How well do first-principles methods describe KNaV2O6 (C2/c)?

Volume
- calculated, r2SCAN+U: 14.86 Å³/atom
- calculated, r2SCAN+rVV10: 14.48 Å³/atom
- calculated, r2SCAN: 14.85 Å³/atom
- calculated, PBE: 15.8 Å³/atom
- expt.: 15.07 Å³/atom (296 K, diffraction)